Calculated properties

cubic PdIn (No. 225) was studied in DFT-r2SCAN, where its volume equals 20.0 Å³/atom.
Measurements on Mo8O23 (P2/c) find a volume of 14.21 Å³/atom (diffraction). Within r2SCAN+rVV10, monoclinic Mo8O23 (No. 13) (non-spin-polarized) is found to have a volume of 14.1 Å³/atom.
Ir2Se2BrCl (P3m1) was studied in r2SCAN+rVV10, where its volume equals 21.4 Å³/atom.
monoclinic Ni(NH3)2Cl2 (diamminenickel(II) chloride) (No. 8) was studied in HSE06+D3, where its volume equals 10.8 Å³/atom.
As measured, InSb (F-43m) has a volume of 33.98 Å³/atom (diffraction). Within DFT-r2SCAN, hexagonal InSb (indium(III) antimonide) (No. 194) is found to have a volume of 28.5 Å³/atom.
tetragonal Sr3NiH2O3 (No. 127) was studied in DFT-r2SCAN, where its volume equals 13.1 Å³/atom.
Within r2SCAN+rVV10, Cu2NiSnSe4 (C2) is found to have a volume of 21.9 Å³/atom.
Within DFT-r2SCAN, orthorhombic La2PtSi3 (No. 69) is found to have a volume of 22.0 Å³/atom.
rhombohedral Ba3Y4O9 (No. 155) was studied in DFT-r2SCAN, where its volume equals 17.1 Å³/atom.
monoclinic La2CuRuO6 (No. 11) was studied in DFT-r2SCAN, where its volume equals 12.5 Å³/atom.
rhombohedral FeMoCl6 (No. 146) was studied in r2SCAN+U+rVV10, where its volume equals 22.2 Å³/atom.
tetragonal SmIrAl4Si2 (No. 123) was studied in DFT-PBE, where its volume equals 18.1 Å³/atom.
Within r2SCAN+U+rVV10, monoclinic MnTcOBr4 (No. 10) is found to have a volume of 24.1 Å³/atom.
La2Os2Zn (Immm) was studied in DFT-r2SCAN, where its volume equals 22.6 Å³/atom.
Within r2SCAN+U, triclinic MnF4 (manganese tetrafluoride) (No. 2) is found to have a volume of 11.7 Å³/atom.
ReOsB6 (Imm2) was studied in DFT-PBE, where its volume equals 8.4 Å³/atom.